{"formula": "B₃NP₂", "sg": "P3m1, trigonal", "xc": "PBEsol", "remark": "doubtful", "⟨ε_∞⟩": 8.469, "isotropically averaged refractive index n(λ → ∞)": 2.910}
{"formula": "Mo₂RhPt", "sg": "Cmmm, orthorhombic", "case": "+4.5% [100]/[010] shear strain", "xc": "r2SCAN", "DOS near E_F (about ±0.2 eV) [states/eV per atom]": 0.679, "mean carrier speed at the Fermi energy [10⁵ m/s]": 4.908, "strain-induced change in total energy [meV per atom]": 18.03, "shear stress component [GPa]": 8.659}
{"formula": "sulfur(VI) oxide", "sg": "P2₁/c, monoclinic", "experimental value": "a = 6.2, b = 4.06, c = 9.31 Å (X-ray diffraction, on the paper's own axes), density = 2.42 g/cm³ (asbestos-like form)", "xc": "r²SCAN+D3(BJ)", "cell length a [Å]": 6.034, "lattice parameter b [Å]": 4.036, "mass density [g cm⁻³]": 2.631, "mean nearest-neighbor separation [Å]": 1.458, "angle between the a and c axes of the conventional cell [°]": 109.7, "shortest O–X distance (X in the first shell) [Å]": 1.401}
{"formula": "TaNiGa", "sg": "Cmcm", "case": "-3% biaxial strain in the (010) plane", "xc": "PBEsol", "DOS near E_F (about ±0.2 eV) [states/eV per atom]": 0.469, "strain-induced change in total energy [meV per atom]": 16.24, "mean in-plane stress σ_∥ (positive = tensile) [GPa]": -6.364}
{"formula": "RbGdTe2", "sg": "R-3m", "case": "on the lattice of RbCeTe2", "xc": "PBEsol", "magnetic moment [μB/atom]": 1.75}
{"formula": "Hf₃Co₂Ru₂Si₅", "sg": "Pmm2, orthorhombic", "case": "in the Hf₃Co₂Ni₂Si₅ lattice", "xc": "BEEF-vdW", "DOS near E_F (about ±0.4 eV) [states/eV per atom]": 0.471}
{"formula": "Mn₂GeBr₆", "sg": "P3̄1m, trigonal", "xc": "vdW-DF-C09", "magnetic moment [μB/atom]": 1.11}
{"formula": "MgVF₆", "sg": "C2/m, monoclinic", "case": "under biaxial strain of -1% in the (100) plane", "xc": "r2SCAN", "magnetic moment [μB/atom]": 0.12}
{"formula": "CsK2Cr3Te6", "sg": "C2/m", "case": "spins alternating (100) planes", "xc": "HSE06", "remark": "doubtful: the k-points may have missed a band edge, or a crossing of bands", "calculated bandgap energy [eV]": 0.79}
{"formula": "delafossite AgAlO2", "sg": "R-3m", "xc": "HLE16", "remark": "doubtful", "hole eff. mass (directional harmonic avg.) [m_0]": 1.865}
{"formula": "lanthanum zirconium oxide", "sg": "C2/m, monoclinic", "experimental value": "La2Zr2O7 (pyrochlore, Fd-3m): density = 6.0941 g/cm³ (ceramic, theoretical density from XRD cell, X-ray lattice parameter)", "xc": "r2SCAN", "mass density [g cm⁻³]": 4.745, "mean nearest-neighbor separation [Å]": 2.059, "cell length a [Å]": 7.187, "lattice parameter b [Å]": 10.03, "c [Å]": 5.651, "angle between the a and c axes of the conventional cell [°]": 100.5}
{"formula": "MnNiV₂O₇", "sg": "C2, monoclinic", "case": "under uniaxial strain of -3% in the [001] direction", "xc": "HSE06", "remark": "not the ground state; doubtful: it relaxed to a cell whose proportions differ from the given one's by over 8%", "calculated bandgap energy [eV]": 3.16}
{"formula": "Ge2SeTe", "case": "sheet, +3% uniaxial strain along a shortest lattice vector, other dimensions held", "xc": "LDA", "calculated minimum vertical band gap [eV]": 0.809}
{"formula": "cadmium monosulfide", "sg": "R3m, rhombohedral", "case": "1.5 GPa", "experimental value": "CdS (phase not stated) at ambient pressure: band gap = 2.4 eV (bulk macrocrystals)", "xc": "HSE06", "calculated bandgap energy [eV]": 2.21}
{"formula": "PdPt₄Ni₃", "sg": "I4/mmm, tetragonal", "case": "(110) plane strained biaxially by +1.5%, remaining dimensions unchanged", "xc": "HSE06", "DOS near E_F (about ±0.2 eV) [states/eV per atom]": 0.426, "degree of spin polarisation around E_F [%]": -35.96, "largest on-site spin moment [Bohr magnetons]": 1.418}
{"formula": "V₇Ru", "sg": "I4/mmm, tetragonal", "case": "under uniaxial strain of -1.5% in the [001] direction", "xc": "HSE06", "DOS near E_F (about ±0.2 eV) [states/eV per atom]": 0.803, "strain-induced change in total energy [meV per atom]": 1.428, "uniaxial stress (tension positive) [GPa]": -1.667}
{"formula": "BeMg₃TeS₃", "sg": "Amm2, orthorhombic", "xc": "HSE06+BSE", "median of the energy distribution of optical transitions [eV]": 5.822}
{"formula": "NaSbV₄O₁₂", "sg": "P1̄, triclinic", "case": "under biaxial strain of +3% in the (001) plane", "xc": "r2SCAN", "electron effective mass m* [m_0]": 3.03}
{"formula": "Ni₄B₃", "sg": "Pnma, orthorhombic", "experimental value": "volume = 8.36 Å³/atom (diffraction)", "xc": "PET-OMAD-S (machine-learned potential)", "V/N [Å3/atom]": 8.2}
{"formula": "TaWAs₂", "sg": "Imm2, orthorhombic", "xc": "r2SCAN", "V/N [Å3/atom]": 16.7}
{"formula": "dithallium sulfide", "sg": "P3̄m1, trigonal", "experimental value": "Tl2S (R-3): band gap = 1.2 eV", "xc": "HSE06", "calculated bandgap energy [eV]": 0.48}
{"formula": "LaHfP2", "sg": "R-3m", "xc": "r2SCAN", "remark": "without LO-TO splitting", "highest Γ-point phonon frequency [cm⁻¹]": 341}
{"formula": "carbon dioxide", "sg": "R3̄c, rhombohedral", "case": "1 GPa", "xc": "PET-OMAD-S+D3(BJ) (machine-learned potential)", "softest optical mode frequency at q = 0 (negative if unstable) [cm⁻¹]": 25.14}
{"formula": "Ga2B4N5As", "sg": "P3m1", "case": "on the lattice of Ga2B4N5P", "xc": "r²SCAN+rVV10", "mean nearest-neighbor separation [Å]": 1.730, "average distance from the As site to its 3 nearest neighbors [Å]": 2.083}
{"formula": "Pb₂BeZnSe₄", "sg": "Pmmm, orthorhombic", "xc": "vdW-DF2", "calculated bandgap energy [eV]": 0.00}
{"formula": "MgZn₂S₃", "sg": "P3̄m1, trigonal", "xc": "HSEsol", "calculated minimum vertical band gap [eV]": 1.418}
{"formula": "FeNiAl₂", "sg": "P4/mmm, tetragonal", "experimental value": "AlFe0.5Ni0.5 (alloy, Pm-3m): formation enthalpy = -89 kJ/mol (high-temperature direct synthesis calorimetry)", "xc": "LDA", "remark": "doubtful: it includes the strain energy of another functional's geometry", "formation enthalpy [eV per atom]": -0.59}
{"formula": "V₂AuAl", "sg": "I4/mmm, tetragonal", "xc": "PBEsol+DMFT", "largest persistent d-electron local moment in the paramagnet [Bohr magnetons]": 0.338, "max. instantaneous d moment [Bohr magnetons]": 1.954, "quasi-particle mass in units of the bare band mass": 1.410}
{"formula": "Ca₃Ta₂O₃Te₄", "sg": "P6₃, hexagonal", "xc": "OFR2", "formation enthalpy [eV per atom]": -1.77}
{"formula": "Pb₂CdCl₆", "sg": "P3̄1m, trigonal", "xc": "TASK", "hole eff. mass (directional harmonic avg.) [m_0]": 1.119}
{"formula": "ordered RbMg₀.₅Hg₀.₅F₃", "sg": "Fm3̄m, cubic", "xc": "vdW-DF-cx", "bulk modulus K [GPa]": 60}
{"formula": "Cr₃Al₄In₄", "sg": "Cm, monoclinic", "xc": "optB88-vdW", "remark": "not the ground state; doubtful: it includes the strain energy of another functional's geometry", "formation enthalpy [eV per atom]": 0.26}